Computed values

- Ag3Pt2Hf3 (P-62m, no. 189): PBEsol cell volume per atom 18.4 Å3/atom
- ordered In0.5Ga0.5Se (Pmm2, no. 25): MACE-MPA-0+D3(BJ) (machine-learned potential) cell volume per atom 27.5 Å3/atom
- Ni6BSi2 (P31m, no. 157), neutral B on the Ni site (BNi) (12-fold site), 27-atom cell, from the pure elements: r2SCAN E_form 1.55 eV
- CaSrSb (I4/mmm, no. 139), substitutional Sn impurity at the Sb site (SnSb), 1 in 10: r2SCAN unit cell dimension a 4.886 Å, cell parameter along the c axis 17.38 Å, mean dopant-site bond length (CN = 9) 3.394 Å, atomic volume change ΔΩ/Ω0 -0.035 %
- (100)-oriented Cr7V surface (I4/mmm, no. 139), 8.0 Å film: r2SCAN vacuum work function 4.89 eV
- Zn7Se6Te (Imm2, no. 44), neutral Se vacancy (VSe) (site 1 of 3), 28-atom cell, from the pure elements: HSE06 (remark: doubtful: it includes the strain energy of another functional's geometry) E_form 3.60 eV
- SnZrS2Se2 (C2/m, no. 12), substitutional Cl impurity at the Se site (ClSe) (next to 1 Sn and 2 Zr), 1 in 8: HSE06+D3(BJ) energy of substitution -1.25 eV
- monocalcium aluminate (P21/m, no. 11), substitutional Pt impurity at the Al site (PtAl) (site 2 of 2), 12.5% Pt: HSE06 computed E_LUMO − E_HOMO 2.581 eV, cell spin magnetic moment 1 μB, maximum local spin moment 0.619 μB
- (10-11)-oriented GaAg2Ca4 surface (R-3m, no. 166), 4.4 Å film: HSE06 vacuum work function 2.48 eV
- Pt2Ti, (010) film, about 8 Å thick, with Ag for the outermost Pt: PBEsol magnetic moment 0.18 μ_B/atom
- AlCoVTi, (110) film, about 8 Å thick: PBEsol maximum local spin moment 2.032 μB
- Pd2PtY3Mg3 (P-62m, no. 189): PBEsol compression modulus 82 GPa
- LaY3Si4 (Cm): HSE06 cell volume per atom 22.6 Å3/atom
- RbMgSb (P4/nmm), (100) surface, 21.8 Å film: PET-OMAD-S (machine-learned potential) surface energy 0.43 J m-2
- Y3ScO6 (Cmc21), Al substituting for Sc, 1 in 4: MACE-MPA-0 (machine-learned potential) energy of substitution 0.89 eV
- Ga2Si2O7 (C2/m), (110) surface, 4.8 Å film: PBEsol computed band gap 2.80 eV
- Co3RhMn4 (I4/mmm, no. 139): PBEsol S-wave velocity of the polycrystalline material 3.456 km/s, Debye temperature from elastic constants 505.9 K
- α-uranium trioxide (P-3m1, no. 164): r2SCAN computed minimum direct band gap 2.208 eV; vs experiment: UO3 (P21): band gap 2.17 eV (experimental value quoted from Idriss)
- Nb5Ni, (010) film, about 13 Å thick ({110} on the underlying cubic axes), with V for the outermost Nb: PBEsol electronic density of states near the Fermi level (within about 0.2 eV) 1.440 states/eV per atom
- ZrRhAs (P-62m), (10-10) surface, 11.5 Å film: PBEsol (remark: doubtful: the cell's symmetry or starting geometry may have kept it from a lower structure) avg. NN distance rNN 2.562 Å, extent of the slab's atomic coordinates along the surface normal 10.05 Å, minimum nearest-neighbour distance 2.466 Å
- Ca2AuCuP2 (P-6m2), Hg substituting for Au, 1 in 4: r2SCAN electronic density of states near the Fermi level (within about 0.4 eV) 0.297 states/eV per atom
- V2MgO2F8, neutral F vacancy (Vac_F) (site 2 of 3) in a sheet, 26-atom cell: r2SCAN (remark: doubtful) IP 6.68 eV
- AuNiSb (F-43m), neutral B interstitial, 24-atom cell, from the pure elements: r2SCAN+SOC E_form 1.98 eV
- AlGa2Hf2 (Fdd2, no. 43), neutral Ga on the Al site (GaAl), 30-atom cell: r2SCAN average outward displacement of the defect's nearest neighbors 0.000 Å, maximum host-atom displacement Δr_max 0.029 Å
- (110)-oriented Ag5HfMg4 surface (P4/mmm, no. 123), 9.0 Å film: SevenNet-l3i5 (machine-learned potential) surface energy 0.79 J m-2
- Mg4CdHg5Te10 (C2): PET-MAD-S 1.6 (machine-learned potential) compression modulus 38 GPa
- Cu3SrSi2 (P63/mmc, no. 194), substitutional As impurity at the Si site (AsSi), 1 in 12: WC (remark: doubtful: it includes the strain energy of another functional's geometry) energy of substitution -0.25 eV
- (10-10)-oriented Bi2Ti6P surface (P-62m, no. 189), 18.8 Å film: r2SCAN+D3(BJ) electronic density of states near the Fermi level (within about 0.2 eV) 0.828 states/eV per atom
- Cu2USr2S5 (C2/m, no. 12), neutral Sr vacancy (VSr), 30-atom cell: CAM-B3LYP cell spin magnetic moment 4 μB, maximum local spin moment 1.528 μB
- CrPt2Al4 (C2/m), Ge substituting for Al (11-fold site), 1 in 24: MS-B86bl electronic density of states near the Fermi level (within about 0.4 eV) 0.189 states/eV per atom, spin polarisation in the vicinity of the Fermi level -0.07 %, cell spin magnetic moment 0.105 μB, maximum local spin moment 3.058 μB
- (100)-oriented GaRh2YSi surface (P4/nmm, no. 129), 4.1 Å film: PBEsol+DMFT maximum PM-phase persistent d-shell moment 0.031 μB, largest equal-time local magnetic moment of any d shell 1.180 μB, quasiparticle mass enhancement 1/Z 1.037
- Ag9In5 (P3m1): rVV10 (remark: doubtful: it includes the strain energy of another functional's geometry) formation energy from the elements 0.08 eV/atom